Calculated properties

When unstrained TiCo2Al (Fm-3m) is measured, the saturation moment per atom is 0.185 μB. Calculations on Heusler TiCo₂Al (uniaxial strain ∥ [110]: +2%) with DFT-r2SCAN yield a magnetic moment per atom of 0.25 μB/atom.
With DFT-HSE06, we obtain for Fr₂MoAgBr₆ in No. 225 a magnetic moment per atom of 0.30 μB/atom.
Calculations on Fr₂MoCuI₆ in No. 225 (at p = 1.5 GPa) with DFT-PBEsol (remark: not the ground state) yield a magnetic moment per atom of 0.30 μB/atom.
With DFT-PBEsol, we obtain for Mn4CP in I422 a magnetic moment per atom of 0.46 μB/atom.
Calculations on GdZn₂Al₂ in No. 139 with WC yield a magnetic moment per atom of 1.41 μB/atom.
Calculations on MgTi₂Cu₃ in No. 123 (with the lattice vectors of MgTi₂Pd₃) with DFT-PBEsol yield a magnetic moment per atom of 0.19 μB/atom.
With HSE03, we obtain for Fe3SnAl2 in P4/mmm (on the lattice of Fe3GaAl2) (remark: doubtful: the cell isn't fully relaxed) a magnetic moment per atom of 1.14 μB/atom.
With DFT-PBEsol, we obtain for BaMoPO₆ in No. 149 (remark: not the ground state) a magnetic moment per atom of 0.11 μB/atom.
Calculations on SrMn₂NAs in No. 63 (with the lattice vectors of CaMn₂NAs) with WC yield a magnetic moment per atom of 0.00 μB/atom.
Calculations on Cu₂CoCrO₄ in No. 12 ((001) in-plane biaxial strain of -2.4%) with DFT-HSE06 yield a magnetic moment per atom of 0.00 μB/atom.
Calculations on CaRhP in P63/mmc (on the lattice of CaAuP) with HSE03 yield a magnetic moment per atom of 0.00 μB/atom.
Calculations on Ni₂AuAg₃ in No. 123 with optB86b-vdW+SOC yield a magnetic moment per atom of 0.07 μB/atom.
Calculations on MnIrBr₆ in No. 148 with r2SCAN+rVV10 yield a magnetic moment per atom of 0.00 μB/atom.
With DFT-HSE06, we obtain for CoNiAg in I4mm (remark: doubtful: the cell isn't fully relaxed) a magnetic moment per atom of 0.99 μB/atom.
Calculations on TiReS₃Se in No. 156 with optB88-vdW yield a magnetic moment per atom of 0.10 μB/atom.
Calculations on TiVS₃Se in No. 8 with vdW-DF-cx+SOC yield a magnetic moment per atom of 0.16 μB/atom.